Sc<sub>3</sub>BiO<sub>4</sub>Se<sub>2</sub> in Amm2 | PBEsol | average volume per atom: 15.5 Å³/atom
BaCuO<sub>3</sub> in P6<sub>3</sub>/mmc | PBEsol | average volume per atom: 13.4 Å³/atom
HfSnO4 in P21/m | PBE | average volume per atom: 12.0 Å³/atom
AgInTe2 in I-42d | LDA | average volume per atom: 32.1 Å³/atom; vs experiment: volume = 33.02 Å³/atom (diffraction)
Cd2SeTe in R3m | bond-order (force field) | average volume per atom: 30.7 Å³/atom
Tl3AsS3 in R3m | PBEsol | average volume per atom: 25.5 Å³/atom; vs experiment: volume = 26.41 Å³/atom (diffraction)
Ru<sub>2</sub>Ni<sub>2</sub>Cu in C2/m | PBEsol | average volume per atom: 11.9 Å³/atom
In<sub>2</sub>GaAlS<sub>6</sub> in R3 | PET-OMat-S+D3(BJ) (machine-learned potential) | average volume per atom: 19.7 Å³/atom
LaIrSi3 in I4mm | MACE-MPA-0 (machine-learned potential) | average volume per atom: 18.3 Å³/atom; vs experiment: volume = 18.04 Å³/atom (diffraction)
CoIrNi2Si8 in C2/m | GFN1-xTB (tight binding) (remark: doubtful: it relaxed to a cell whose proportions differ from the given one's by over 8%) | average volume per atom: 15.0 Å³/atom
InAlS<sub>3</sub> in R3c | MACE-MPA-0 (machine-learned potential) | average volume per atom: 19.8 Å³/atom
MgAl in Pmma | MACE-MPA-0 (machine-learned potential) | average volume per atom: 19.3 Å³/atom
In<sub>6</sub>C<sub>3</sub>Te<sub>2</sub>S in Cm | MACE-MPA-0 (machine-learned potential) | average volume per atom: 24.0 Å³/atom
WTiSe<sub>4</sub> in Pmma | rev-vdW-DF2 | average volume per atom: 21.7 Å³/atom
Zr<sub>2</sub>As<sub>3</sub>PS<sub>12</sub> in Pm | PBE | average volume per atom: 28.2 Å³/atom
Mo<sub>3</sub>S<sub>4</sub>Se<sub>2</sub> in Cm | LDA | average volume per atom: 17.9 Å³/atom
SnCdTe2 in R-3m | PBEsol | average volume per atom: 28.7 Å³/atom
rutile-type SiO<sub>2</sub> | PBE | average volume per atom: 8.0 Å³/atom; vs experiment: volume = 7.77 Å³/atom (300 K, diffraction)
α-PbF2 in Pnma | PBE | average volume per atom: 16.9 Å³/atom; vs experiment: volume = 15.91 Å³/atom (diffraction)
ReO<sub>3</sub> in R-3m | LDA (remark: doubtful) | average volume per atom: 13.2 Å³/atom; vs experiment: ReO3 (Pm-3m): volume = 13.02 Å³/atom (diffraction)
rock-salt InSe | PBEsol | average volume per atom: 24.6 Å³/atom
TaVP<sub>2</sub>O<sub>10</sub> in Cm | PBEsol | average volume per atom: 12.3 Å³/atom
IrPd<sub>2</sub>NiGe<sub>2</sub> in P2<sub>1</sub>/m | SevenNet-0 (machine-learned potential) | average volume per atom: 14.9 Å³/atom
corundum-type In2O3 in R-3c | r2SCAN | average volume per atom: 12.8 Å³/atom; vs experiment: volume = 12.61 Å³/atom (diffraction)